DFT results

Q: What does r²SCAN+rVV10 give for CuAg2Mg (1 0 0) (I-4m2) (d_slab = 5.9 Å)?
A: The E_surf is 1.30 J m⁻².

Task: estimate the HSE06 result for neutral oxygen at an interstitial site in Pt8Y2P (Cm) (supercell size: 33 atoms, reference: pure elements) (remark: doubtful: it includes the strain energy of another functional's geometry).
Answer: defect formation energy -1.12 eV

Q: What does r²SCAN give for Br substituting for Se (site 3 of 3) in Sb2Se3 (P21/m) (1 in 24) (remark: doubtful: the cells may differ in a second way, such as a distortion that only some of them made, so their differences needn't come from the stated change)?
A: The lattice parameter a is 6.535 angstrom, the unit-cell edge length b is 4.125 angstrom, the unit cell dimension c is 11.34 angstrom, the average of the 5 shortest interatomic distances from the doping site is 3.288 angstrom and the per-atom volume change ΔV/V0 is 1.958 %.

Task: estimate the PBEsol+DMFT result for Rh2Al3 (P-3m1).
Answer: max. long-lived d moment (PM state) 0.054 μB and maximum short-time (τ = 0) d-shell moment 1.094 μB

Task: estimate the r²SCAN result for a neutral zirconium vacancy defect in Co4TaZr (F-43m) (supercell of 24 atoms).
Answer: D(E) averaged from about 0.4 eV below to about 0.4 eV above EF 1.036 states/eV per atom, spin polarisation in the vicinity of the Fermi level -26.32 % and largest atomic spin magnetic moment 1.785 μB

Q: What does SevenNet-l3i5 (machine-learned potential) give for Sb2Ge2O7 (C2/m)?
A: The ΔEf is -1.42 eV atom⁻¹.

Q: What does PBEsol give for Fe3CrNb2 (10-10) (P6_3/mmc) (d_slab = 4.2 Å)?
A: The D(E) averaged from about 0.2 eV below to about 0.2 eV above EF is 1.445 states/eV per atom, the spin polarisation in the vicinity of the Fermi level is -21.42 % and the largest atomic spin magnetic moment is 2.071 μB.

Q: What does PBEsol give for a neutral oxygen vacancy defect (next to 2 Fe and 2 Ti) in ferropseudobrookite (Ti2FeO5) (supercell of 48 atoms)?
A: The net magnetic moment of the simulation cell (spin only) is 22 μB and the largest atomic spin magnetic moment is 3.359 μB.

Q: What does r²SCAN+SOC give for NbZr3N3 (0 0 1) (Cmcm) (d_slab = 6.9 Å)?
A: The D(E) averaged from about 0.2 eV below to about 0.2 eV above EF is 0.543 states/eV per atom.

Task: estimate the HSE06 result for a neutral U vacancy in alpha-UO3 (P-3m1) (36-atom cell) (remark: doubtful).
Answer: computed maximum gap around the Fermi energy 2.296 eV
As measured, UO3 (P-3m1) has a band gap of 2.26 eV (film, UV-vis spectroscopy).

Task: estimate the r²SCAN result for SnAg2Te3 (1 1 0) (Cmc2_1) (d_slab = 13.5 Å).
Answer: computed E_gap 0.74 eV
Measurements on bulk SnAg2Te3 (phase not stated) find a band gap of 0.08 eV (electrical).

Q: What does r²SCAN+D3(BJ) give for a neutral sulfur vacancy defect (site 5 of 5) in Zn4Mg2S5Se (Cm) (supercell size: 36 atoms, reference: pure elements)?
A: The defect formation energy is 4.25 eV.

Q: What does HSE06 give for a neutral nickel antisite on the magnesium site in NiMg6O8 (Fm-3m) (supercell of 30 atoms) (remark: doubtful)?
A: The computed maximum gap around the Fermi energy is 2.541 eV.

Task: estimate the PBEsol result for Ru5WSi4 (P4/mmm) (remark: doubtful).
Answer: D(E) averaged from about 0.4 eV below to about 0.4 eV above EF 0.283 states/eV per atom

Q: What does BEEF-vdW give for Al2Co3B2 (1 0 0) (Cmmm) (d_slab = 5.8 Å)?
A: The largest atomic spin magnetic moment is 1.317 μB.

Task: estimate the PBEsol result for the (10-10) surface of Ca2MgS3 (P-3m1) (10.1 Å film).
Answer: E_surf 1.16 J m⁻²